Calculated properties

Formula & Space group & Case & Functional & Volume [Å³ per atom] & observed \\
\hline
LaYAgCu & P4mm & - & PET-MAD-S 1.6 (machine-learned potential) & 23.7 & - \\
orthorhombic ZnV2O6 & Amm2 & at 2 GPa & PBEsol & 14.4 & ZnV2O6 (C2) at ambient pressure: volume = 11.07 Å³/atom (diffraction) \\